Computed values

DFT (r2SCAN) run on Mg2Cd3S5 [Imm2], +2% biaxial strain in the (100) plane finished: volume = 24.8 Å³/atom
DFT (r2SCAN) run on NbSe2 [P63/mmc] finished: volume = 25.6 Å³/atom [measured: volume = 21.44 Å³/atom (diffraction)]
DFT (LDA) run on NiGe2 [Pnnm] finished: volume = 14.9 Å³/atom
hybrid DFT (HSE06) run on ZrNH [F-43m] finished: volume = 10.3 Å³/atom
DFT-PBEsol run on NaLiLaScTe4 [P2/m] finished: volume = 29.0 Å³/atom
r2SCAN-L run on Ti4WPd3 [P4/mmm] finished: volume = 15.9 Å³/atom
DFT-PBEsol run on chalcopyrite MgSiN2 [I-42d], +2% equibiaxial strain in (001) finished: volume = 10.7 Å³/atom
DFT-PBEsol run on In3AlAs2Bi2 [P3m1] finished: volume = 31.3 Å³/atom
hybrid DFT (HSE06) run on La4Ga2Si5Ge [C2] finished: volume = 22.2 Å³/atom
hybrid DFT (HSE06) run on VTi3C4 [I4/mmm] finished: volume = 9.6 Å³/atom
DFT (r2SCAN) run on Sr2Au2PSb [Amm2] finished: volume = 25.9 Å³/atom
DFT (r2SCAN) run on NaScO2 [R3m] finished: volume = 11.9 Å³/atom [measured: NaScO2 (R-3m): volume = 11.77 Å³/atom (diffraction)]
BLYP run on Sr3Ga2SnGe [Imm2] finished: volume = 31.3 Å³/atom
MACE-MPA-0 (machine-learned potential) run on Si6GeC5 [P31m] finished: volume = 12.2 Å³/atom
DFT (r2SCAN) run on InGa2AlAs4 [Pmm2], +0.8% equibiaxial strain in (001) finished: volume = 24.3 Å³/atom
MS-B86bl run on BaGe2Te3 [P-3m1] finished: volume = 31.9 Å³/atom
PET-OMat-S (machine-learned potential) run on AuCuCoSn [P3m1], under 15 GPa pressure finished: volume = 15.6 Å³/atom
DFT (r2SCAN) run on B2 CoFe finished: volume = 11.4 Å³/atom [measured: volume = 11.66 Å³/atom (diffraction)]
BEEF-vdW run on ordered SrSe0.8Te0.2 [Immm] finished: volume = 33.3 Å³/atom
DFT-PBEsol run on Cs3Au2I [P4/mmm] finished: volume = 39.6 Å³/atom
DFT (r2SCAN) run on SrRhSi [P4/nmm] finished: volume = 24.7 Å³/atom
hybrid DFT (HSE06) run on Y3Ru2Au [P4/mmm], -1.5% axial strain in the [100] direction finished: volume = 20.5 Å³/atom
SCAN run on CaO [F-43m] finished: volume = 17.7 Å³/atom [measured: CaO (Fm-3m): volume = 13.91 Å³/atom (diffraction)]
DFT-PBEsol run on Hf3ZrC4 [I4/mmm] finished: volume = 12.3 Å³/atom